With PBE+D3, we obtain for Al2InP2As in Cm an average electron effective mass of 0.36 m_0.
Calculations on a sheet of NbMoSe4 in Cm (1-layer) with r2SCAN+D3(BJ) yield a density of states N(E) averaged over approximately E_F ± 0.2 eV of 0.544 states/eV per atom.
Calculations on Mg3STe2 in Immm with revPBE yield a frequency of the highest optical mode at Γ in the computed cell of 315.9 cm-1.
With optB88-vdW, we obtain for neutral Re_Mo (site 1 of 2) in Mo3ReS8 in Imm2 (24-site supercell, all Δμ = 0 relative to the elemental phases) (remark: doubtful: it includes the strain energy of another functional's geometry) an energy of formation of 1.8 eV.
With LDA, we obtain for SnSiO4 in C2 (remark: doubtful: it includes the strain energy of another functional's geometry) a formation energy per atom of -2.3 eV per atom.
With WC, we obtain for TaWGe2Si2 in Cm a density of states N(E) averaged over approximately E_F ± 0.4 eV of 0.262 states/eV per atom.
With GGA-PBE, we obtain for a (110) film of Li (~10 Å thick, outermost Li replaced by Pb) a density of states N(E) averaged over approximately E_F ± 0.2 eV of 0.469 states/eV per atom.
With GGA-PBEsol, we obtain for K5Sr2P3 in I4/mmm an atomic volume of 33 Å^3/atom.
Calculations on 4H-SiC with PBE0@PBE yield a theoretical band gap E_g of 3.8 eV. When it is measured, the band gap is 3.2 eV (4H, scanning tunnelling spectroscopy).
Calculations on K_Ag in elpasolite Cs2AgBiBr6 (1 out of 4) with HSE06@PBE yield a theoretical occupied-unoccupied gap of 2.139 eV.
Calculations on MgCuAl2 in Cmcm with PBE+D4 (remark: doubtful: it includes the strain energy of another functional's geometry) yield a formation energy per atom of -0.1 eV per atom. Experimentally, it has a formation enthalpy of -63.22 kJ/mol.
With WC, we obtain for the (111) surface of fluorite-type LaH2 in Fm-3m (9.7 Å film) a density of states N(E) averaged over approximately E_F ± 0.2 eV of 0.201 states/eV per atom.
With GGA-PBEsol, we obtain for the (11-20) surface of PdTe2 in P-3m1 (10.1 Å film) a theoretical band gap E_g of 0.0 eV. As measured, bulk PdTe2 (P-3m1) has a band gap of 0 eV (a metal, no gap).
Calculations on O_F in double perovskite Cs2AgInF6 in Fm-3m (with 8.33% oxygen) with GGA-PBEsol yield a cell spin magnetic moment of 0.962 μ_B and a maximum atom-resolved spin moment of 0.321 μ_B.
With SCAN, we obtain for Sr2CuO3 in Immm a density of states N(E) averaged over approximately E_F ± 0.2 eV of 0.111 states/eV per atom.
Calculations on a sheet of TaMoSe4 in Cm (2 layers) with r2SCAN+rVV10 yield an electron work function of 5.6 eV.